Within r2SCAN meta-GGA, Cd3Ni2Mg12 [I4/mmm, No. 139] is found to have a calculated density of 3.61 g cm⁻³, a decomposition energy (negative if stable) of 5 meV/atom, a cohesive energy of 2.03 eV atom⁻¹ and a density of states at the Fermi energy of 0.33 per eV per atom.
VCaO3 [P21/c, No. 14] was studied in r2SCAN+U, where its total magnetic moment per atom equals 0.0 μ_B/atom.
BeZrSi [P-6m2, No. 187] was studied in r2SCAN meta-GGA, where its E_f equals -0.8 eV atom⁻¹.
Within r2SCAN fit to orders, Monte Carlo, Cr2GeO5 [P-1, No. 2] (transition: Néel) is found to have a Néel temperature TN from a fit to the energies of magnetic orderings of 68 K.
GaSCl [P-421m] was studied in DFT (PBE), where its calculated density equals 2.53 g cm⁻³, its decomposition energy (negative if stable) equals 25 meV/atom and its cohesive energy equals 3.26 eV atom⁻¹.
Experiment gives Cs2AgInCl6 (Fm-3m) a volume of 28.68 Å³/atom (213 K, diffraction). Within r2SCAN meta-GGA, Cs2AgInCl6 double perovskite [Fm-3m] is found to have an atomic volume of 29 A^3/atom.
FeLa2Sb4 [P-4m2, No. 115] was studied in r2SCAN meta-GGA, where its calculated density equals 6.81 g cm⁻³, its decomposition energy (negative if stable) equals 62 meV/atom, its cohesive energy equals 4.07 eV atom⁻¹ and its density of states at the Fermi energy equals 0.56 per eV per atom.
V2LiO4 [P21, No. 4] was studied in r2SCAN+U, where its E_f equals -2.4 eV atom⁻¹.
FeBe2Si2 [C2/m] was studied in r2SCAN meta-GGA (remark: the magnetic order is undecided), where its largest atom-resolved magnetic moment equals 1.02 Bohr magnetons, its saturation magnetic polarisation Js equals 0.19 T, its absolute value of the spin polarization at EF equals 13 % and its FM stabilisation energy against the most favourable competing order equals 0.0 meV per magnetic atom.
Within r2SCAN+U, FeCsF3 [I4/mcm, No. 140] is found to have a calculated density of 5.19 g cm⁻³ and a decomposition energy (negative if stable) of 10 meV/atom.
Within DFT (PBE), V5CN4 [Amm2, No. 38] is found to have a shear modulus of 227 GPa and a modulus of elasticity of 551 GPa.
In the lab, YbGa2 (P63/mmc) shows a volume of 20.60 Å³/atom (293 K, diffraction). YbGa2 [Imma] was studied in r2SCAN meta-GGA, where its atomic volume equals 20 A^3/atom.
RuGaNi3ZnO8 [R3m, No. 160] was studied in r2SCAN+U, where its computed minimum direct band gap equals 0.20 eV.
Within PBE force theorem, Monte Carlo, CsCr5Se8 [C2/m] (transition: Curie) is found to have a TC (magnetic force theorem) of 250 K.
Within r2SCAN+U, Mn6ZnO7 [R-3m, No. 166] is found to have an atomic volume of 11 A^3/atom.
Within rev-vdW-DF2, PbBaO2 [Pmn21, No. 31] is found to have a calculated density of 7.94 g cm⁻³ and a decomposition energy (negative if stable) of 74 meV/atom.